DFT results

In the lab, unstrained BiFeO3 (R3c) shows a volume of 12.36 Å³/atom (296 K, diffraction). At the SevenNet-l3i5 (machine-learned potential) level, R-phase BiFeO$_3$ (+2% equibiaxial strain in (11$\bar{2}$0)) shows a volume of 13.3 Å³ per atom.

Experiment gives TiRh (phase not stated) a formation enthalpy of -143 kJ/mol (calorimetry at 1400 K, high-temperature mixing calorimetry). According to DFT (PBEsol), TiRh (P4/mmm) has an energy of formation of -0.75 eV per atom.